crystal	symmetry	system	theory	remark	result	experiment
hexagonal KCuTe	P6_3/mmc	-	r2SCAN+SOC	-	V/N 29 Å³/atom	volume 28.57 Å³/atom (diffraction)
orthorhombic PbClBr (010)	Pnma	9.1 Å thick film	DFT-PBEsol	doubtful: the cell, or its vacuum, may be too small for this result	γ_surf 0.1 J m⁻²	-
monoclinic MgCd3Hf4Pt6	Pm	-	DFT-HSE06	-	V/N 19 Å³/atom	-
cubic Ba2CrNbO6	Fm-3m	substitutional scandium impurity at the chromium site (Sc_Cr), 1 in every 4 substituted	DFT-r2SCAN	not the ground state	computed widest band gap in the vicinity of the Fermi level 1.902 eV; computed gap between the highest occupied and lowest unoccupied levels 1.902 eV	-
CaNb11Au4	Immm	close pair	DFT-r2SCAN	-	shortest Ca–Ca distance 2.680 Å	-
hexagonal Hf4GaGeC2 (11-20)	P-6m2	4.9 Å thick film	DFT-r2SCAN	-	density of states within about 0.2 eV of the Fermi energy 0.721 states/eV per atom	-
Cu3AsTe4	Pmn21	(010) surface, 14.3 Å film	DFT-r2SCAN	-	γ_surf 0.3 J m⁻²	-
α-cristobalite SiO2	P41212	(101) surface, 8.2 Å film	DFT-HSE06	-	computed energy gap 7.1 eV	bulk SiO2 (amorphous, fused silica): band gap 9.0 eV (298 K)